First-principles data

HSEsol run on Fe₂As (iron arsenide) in P4/nmm finished: Fe spin moment = 3.05 μB; vs experiment: ordered moment = 1.28 μB (Cu2Sb type, for Fe, site M(I))
r2SCAN0 run on FeLa₄Sb₂Se₁₀ in Pbcm finished: Fe spin moment = 3.50 μB
r2SCAN+U run on alpha-Fe₂O₃ finished: Fe spin moment = 3.89 μB; vs experiment: ordered moment = 4.22 μB (for Fe)
DFT (r2SCAN) run on KFeO₂ (potassium iron oxide) in Pbca finished: Fe spin moment = 3.50 μB; vs experiment: ordered moment = 3.91 μB (for Fe, neutron powder diffraction)